HSE run on B5N3PAs (No. 44) finished: calculated largest spacing between adjacent energy levels near the Fermi level = 1.293 eV, calculated ε(lowest unoccupied) − ε(highest occupied) = 1.293 eV
DFT-LDA run on CaAg2Se2 (No. 164) finished: calculated largest spacing between adjacent energy levels near the Fermi level = 0.485 eV, calculated ε(lowest unoccupied) − ε(highest occupied) = 0.485 eV
HSE run on In7P4Sb3 (No. 1) finished: calculated largest spacing between adjacent energy levels near the Fermi level = 0.402 eV, calculated ε(lowest unoccupied) − ε(highest occupied) = 0.402 eV
GFN1-xTB (tight binding) run on SnPt3S2Se6, neutral Se vacancy (site 2 of 6) in a sheet, 36-atom cell finished: calculated largest spacing between adjacent energy levels near the Fermi level = 0.648 eV, calculated ε(lowest unoccupied) − ε(highest occupied) = 0.648 eV
r2SCAN+rVV10 run on CuZrI6 (No. 5), Vac_Zr⁰, 32-atom simulation cell finished: calculated largest spacing between adjacent energy levels near the Fermi level = 0.599 eV, calculated ε(lowest unoccupied) − ε(highest occupied) = 0.000 eV
WC run on Cs3RhF6 (No. 148), Rh_i⁰, 30-atom simulation cell (remark: doubtful) finished: calculated largest spacing between adjacent energy levels near the Fermi level = 0.215 eV
LC-ωPBE run on Ba2MgF6 (P-3m1), O substituting for F, 1 in 18 (remark: doubtful) finished: calculated largest spacing between adjacent energy levels near the Fermi level = 10.08 eV
rev-vdW-DF2 run on cinnabar-type mercury(II) selenide finished: calculated largest spacing between adjacent energy levels near the Fermi level = 0.606 eV, calculated ε(lowest unoccupied) − ε(highest occupied) = 0.606 eV [measured: HgSe (F-43m): band gap = 0.0 eV (zero-gap material)]
GGA-PBEsol run on Mg3MoN4 (Pmn21), P substituting for N (site 3 of 3), 1 in 16 finished: calculated largest spacing between adjacent energy levels near the Fermi level = 2.257 eV, calculated ε(lowest unoccupied) − ε(highest occupied) = 2.257 eV
DSH run on Cs4RbCuO2Se (No. 123), F_O, 1 of 8 replaced (remark: doubtful: the run may have ended in a false, metastable or unconverged electronic or spin state) finished: calculated largest spacing between adjacent energy levels near the Fermi level = 1.757 eV, largest local magnetic moment (spin contribution) = 0.371 Bohr magnetons
SCAN+rVV10 run on zinc selenogallate (No. 111), Hg_Ga, 1 of 8 replaced finished: calculated largest spacing between adjacent energy levels near the Fermi level = 1.418 eV, calculated ε(lowest unoccupied) − ε(highest occupied) = 0.000 eV [measured: undoped ZnGa2Se4 (phase not stated): band gap = 2.2 eV (298 K, approximate)]
r²SCAN run on chalcopyrite CdSnP2 (I-42d), Te substituting for Sn, 1 in 8 finished: calculated largest spacing between adjacent energy levels near the Fermi level = 0.253 eV, calculated ε(lowest unoccupied) − ε(highest occupied) = 0.253 eV [measured: undoped CdSnP2 (chalcopyrite, I-42d): band gap = 1.17 eV (direct, lowest interband transition A)]
HSE run on K4BeP2 (No. 166), As_P, 1 of 14 replaced finished: calculated largest spacing between adjacent energy levels near the Fermi level = 1.785 eV, calculated ε(lowest unoccupied) − ε(highest occupied) = 1.785 eV
HSE run on Cu2ZnSiSSe3 (P1), neutral Cu vacancy, 40-atom cell finished: calculated largest spacing between adjacent energy levels near the Fermi level = 1.884 eV, calculated ε(lowest unoccupied) − ε(highest occupied) = 0.000 eV
DFT-LDA run on Ba2SnTe3 (P-3m1), neutral Li interstitial, 24-atom cell finished: calculated largest spacing between adjacent energy levels near the Fermi level = 1.304 eV, calculated ε(lowest unoccupied) − ε(highest occupied) = 0.000 eV
r²SCAN run on beta′-molybdic anhydride, Re_Mo (site 2 of 2), 1 of 8 replaced (remark: doubtful) finished: calculated largest spacing between adjacent energy levels near the Fermi level = 0.868 eV [measured: MoO3 (Pnma): band gap = 3.1 eV (n-type)]
GGA-PBEsol run on monoclinic hafnium(IV) oxide (No. 14) finished: calculated largest spacing between adjacent energy levels near the Fermi level = 3.958 eV, calculated ε(lowest unoccupied) − ε(highest occupied) = 3.958 eV [measured: band gap = 5.8 eV (monoclinic)]
HSE12s run on copper(I) tetracyanoborate (No. 215), Cr_Cu, 1 of 4 replaced finished: calculated largest spacing between adjacent energy levels near the Fermi level = 3.008 eV, calculated ε(lowest unoccupied) − ε(highest occupied) = 3.008 eV, total magnetic moment per cell = 5 Bohr magnetons, largest local magnetic moment (spin contribution) = 3.985 Bohr magnetons
M08-HX run on Sc2Al3N5 (Imm2) finished: calculated largest spacing between adjacent energy levels near the Fermi level = 6.236 eV, calculated ε(lowest unoccupied) − ε(highest occupied) = 6.236 eV
r2SCAN+D3(BJ) run on MgGeP2 (I-42d) finished: calculated largest spacing between adjacent energy levels near the Fermi level = 1.690 eV, calculated ε(lowest unoccupied) − ε(highest occupied) = 1.690 eV [measured: MgGeP2 (sphalerite, F-43m): band gap = 2.0 eV]
HSE run on BaSi2 (P4332), Zn substituting for Si, 1 in 32 finished: calculated largest spacing between adjacent energy levels near the Fermi level = 0.497 eV, calculated ε(lowest unoccupied) − ε(highest occupied) = 0.497 eV [measured: undoped BaSi2 (Pnma): band gap = 1.24 eV (diffuse reflectance)]
DD-RSH-CAM run on In4Se3S (No. 187) finished: calculated largest spacing between adjacent energy levels near the Fermi level = 1.483 eV, calculated ε(lowest unoccupied) − ε(highest occupied) = 1.483 eV
GGA-PBEsol run on CdZn3S4 (No. 115), In_Zn (site 1 of 2), 1 of 12 replaced finished: calculated largest spacing between adjacent energy levels near the Fermi level = 1.377 eV, calculated ε(lowest unoccupied) − ε(highest occupied) = 0.000 eV [measured: Cd0.25Zn0.75S (alloy, P63mc): band gap = 3.2 eV (film, optical absorption)]
HSEsol run on K3B6O10Br (No. 160) finished: calculated largest spacing between adjacent energy levels near the Fermi level = 6.499 eV, calculated ε(lowest unoccupied) − ε(highest occupied) = 6.499 eV
DD-r2SCANH run on Ca2NI (No. 194), Sr_Ca, 1 of 16 replaced finished: calculated largest spacing between adjacent energy levels near the Fermi level = 4.013 eV, calculated ε(lowest unoccupied) − ε(highest occupied) = 4.013 eV
DD-RSH-CAM run on CsLaSTe (R3m) finished: calculated largest spacing between adjacent energy levels near the Fermi level = 2.890 eV, calculated ε(lowest unoccupied) − ε(highest occupied) = 2.890 eV
HSE run on In4PAs3 (Pmn21), neutral As vacancy (site 2 of 3), 32-atom cell finished: calculated largest spacing between adjacent energy levels near the Fermi level = 0.330 eV, calculated ε(lowest unoccupied) − ε(highest occupied) = 0.000 eV
HSE run on ilmenite-type magnesium metagermanate, Ni_Mg, 1 of 8 replaced finished: calculated largest spacing between adjacent energy levels near the Fermi level = 5.333 eV, calculated ε(lowest unoccupied) − ε(highest occupied) = 5.333 eV, total magnetic moment per cell = 2 Bohr magnetons, largest local magnetic moment (spin contribution) = 1.727 Bohr magnetons [measured: undoped MgGeO3 (Pbca): optical gap = 5.68 eV (polycrystal, 295 K, diffuse reflectance)]
HSE run on CsCaN3O6 (No. 146) finished: calculated largest spacing between adjacent energy levels near the Fermi level = 4.673 eV, calculated ε(lowest unoccupied) − ε(highest occupied) = 4.673 eV
B1WC run on rubidium(I) oxide (No. 166) finished: calculated largest spacing between adjacent energy levels near the Fermi level = 1.459 eV, calculated ε(lowest unoccupied) − ε(highest occupied) = 1.459 eV
HSE run on Cs2Co3S4 (C2/m), K substituting for Cs, 1 in 8 finished: calculated largest spacing between adjacent energy levels near the Fermi level = 1.997 eV, calculated ε(lowest unoccupied) − ε(highest occupied) = 1.997 eV, total magnetic moment per cell = 36 Bohr magnetons, largest local magnetic moment (spin contribution) = 2.621 Bohr magnetons
GFN1-xTB (tight binding) run on SiGe (P4122), Sb substituting for Si, 1 in 32 finished: calculated largest spacing between adjacent energy levels near the Fermi level = 0.206 eV, calculated ε(lowest unoccupied) − ε(highest occupied) = 0.000 eV [measured: Si0.5Ge0.5 (alloy, amorphous): optical gap = 1.43 eV (film, hydrogenated a-Si,Ge:H, about 50 at.% Ge, magnetron sputtered, Tauc plot)]